Computed values

1. BaSrIn2O5 [#8]: SevenNet-0 (machine-learned potential) energy of formation -2.11 eV per atom
2. NaLaHfZrO6 [#8]: SevenNet-0 (machine-learned potential) energy of formation -3.24 eV per atom
3. vanadium(III) chloride [#148]: PBE+D3(BJ) energy of formation -1.33 eV per atom [observed: formation enthalpy -580.8 kJ/mol (298 K, standard value quoted from the CRC Handbook)]
4. ZrSnO4 [#141]: DFT-r2SCAN (remark: doubtful: it includes the strain energy of another functional's geometry) energy of formation -2.59 eV per atom
5. Sn2GeSe6 [C2/m], sheet, 1 layer: rev-vdW-DF2 energy of formation -0.18 eV per atom
6. D022-TiGa3 [I4/mmm]: DFT (LDA) (remark: doubtful: it includes the strain energy of another functional's geometry) energy of formation -0.43 eV per atom
7. ThRhAl [#189]: r2SCAN+SOC (remark: doubtful: it includes the strain energy of another functional's geometry) energy of formation -0.97 eV per atom
8. defect chalcopyrite zinc aluminum selenide: DFT-PBEsol (remark: doubtful: it includes the strain energy of another functional's geometry) energy of formation -0.78 eV per atom